First-principles data

- Co2Sb2O5 (P21/c): r2SCAN+U+rVV10 volume 14.7 Å^3/atom
- MnInO2(BO3) (Pnna): r2SCAN+U volume 10.1 Å^3/atom
- Ba6Si (P2_1/m, #11): r2SCAN volume 54.8 Å^3/atom
- HfZr4C4 (P-1, #2): r2SCAN volume 14.5 Å^3/atom
- Ca3YFe4Sn12 (Pm-3n, #223): r2SCAN volume 22.8 Å^3/atom
- NiCoSnO5 (P21/c): r2SCAN+U+rVV10 volume 9.9 Å^3/atom
- Y3BiO6 (P-1, #2): r2SCAN+rVV10 volume 15.4 Å^3/atom
- AlAs (aluminum arsenide): r2SCAN volume 22.9 Å^3/atom; vs observed: volume = 22.67 Å³/atom (diffraction)
- CaMg3Nb5 (Cm): r2SCAN volume 21.8 Å^3/atom
- Fe6Pd (R-3, #148): r2SCAN volume 12.4 Å^3/atom
- Ti3Tc2Os2Sb2 (R-3m): r2SCAN volume 17.0 Å^3/atom
- Co13Ir4B2 (Cmmm, #65): r2SCAN volume 11.3 Å^3/atom
- LuFeBC (Pmc21): r2SCAN volume 12.2 Å^3/atom
- SrYGaTe4 (P-1): r2SCAN volume 37.0 Å^3/atom
- cubic perovskite strontium cobaltite (Pm-3m, #221): r2SCAN volume 11.0 Å^3/atom; vs observed: volume = 11.23 Å³/atom (diffraction)
- Zn2TiO4 (zinc orthotitanate) (P4_322, #95): r2SCAN volume 10.8 Å^3/atom; vs observed: volume = 10.81 Å³/atom (diffraction)
- In3B4 (C2/m, #12): r2SCAN volume 16.5 Å^3/atom
- Nb2Fe3Ge (P6_3/mmc, #194): r2SCAN+rVV10 volume 13.7 Å^3/atom
- GaMoTe2 (Cmmm, #65): r2SCAN+rVV10 volume 26.6 Å^3/atom
- HfFeAlH (C2/m, #12): r2SCAN volume 12.2 Å^3/atom
- MoGa2Si (Cmcm, #63): r2SCAN volume 15.9 Å^3/atom
- Pt3AlO2 (R-3m, #166): r2SCAN volume 12.4 Å^3/atom
- Pd2AuGaO5 (Pmmm): r2SCAN volume 12.3 Å^3/atom
- Ca3Ru4Ge4 (I-43m, #217): r2SCAN volume 19.6 Å^3/atom